r²SCAN gives ordered Mo0.5W0.5CrNi in Imm2, No. 44 ((1,1) superlattice) an average volume per atom of 12.4 Å³/atom.
r²SCAN gives LaScPd2InGa in P2/m, No. 10 ((1,1) superlattice) an average volume per atom of 21.3 Å³/atom.
r²SCAN gives BaGa3Ge in I4mm, No. 107 an average volume per atom of 22.6 Å³/atom.
r²SCAN gives scheelite-type zirconium orthosilicate an average volume per atom of 9.9 Å³/atom. As measured, it has a volume of 9.81 Å³/atom (diffraction).
SevenNet-0 (machine-learned potential) gives BaSrCu6Si2 in P21/m (2 + 2 superlattice) an average volume per atom of 18.5 Å³/atom.
AM05 gives CoIr2Si2 in P-3m1, No. 164 an average volume per atom of 13.0 Å³/atom.
r²SCAN predicts that CaLaTeSe in P4mm (4 + 4 superlattice) has an average volume per atom of 30.6 Å³/atom.
GGA-PBEsol predicts that ordered Hf0.5Zr0.5B2 in P6/mmm, No. 191 ((1,1) superlattice) has an average volume per atom of 9.9 Å³/atom.